Calculated properties

* trigonal Ga-Cu compound Ga2Cu (P-3m1, #164): PBE average volume per atom 15.7 Å³/atom [experimental value: Ga2Cu (P4/mmm): volume 15.59 Å³/atom (diffraction)]
* cubic ordered Cd0.25Zn0.75S (P-43m, #215): Stillinger-Weber (force field) bulk elastic modulus 85 GPa
* MgZn3O4 (Pmm2), -3% biaxial strain in the (001) plane: PBEsol first-shell O bond distance (max.) 1.973 Å, ε_zz (z normal to the (001) plane) 4.425 %
* tetragonal ordered Ba0.5Sr0.5HfO3 (P4/mmm, #123): RPBE m_e* 0.50 mₑ
* hexagonal HgS (mercury sulfide) (P63mc, #186): LDA density 7.774 g/cm³, average nearest-neighbor distance ⟨d_NN⟩ 2.526 Å, cell parameter a 4.127 Å, c 13.48 Å, mean distance between the mercury site and the 4 closest atoms 2.527 Å [experimental value: HgS (cinnabar, P3121): density 8.09 g/cm³]
* monoclinic ordered Mg0.5Zn0.5Se (Cm, #8): PBEsol directional harmonic mean hole mass ⟨1/m_h*⟩⁻¹ 0.379 mₑ
* hexagonal Hf2Ti2AlN3 (hafnium titanium aluminum nitride) (P63/mmc, #194), +2% biaxial strain in (0001), no Poisson relaxation: PBE electronic density of states near the Fermi level (within about 0.4 eV) 0.329 states/eV per atom, E_strain 13.49 meV atom⁻¹, average in-plane normal stress (+ tensile, − compressive) 8.268 GPa
* InGa2AlO6 (R3), -1% biaxial strain in the (0001) plane: MACE-MPA-0+D3(BJ) (machine-learned potential) average volume per atom 10.0 Å³/atom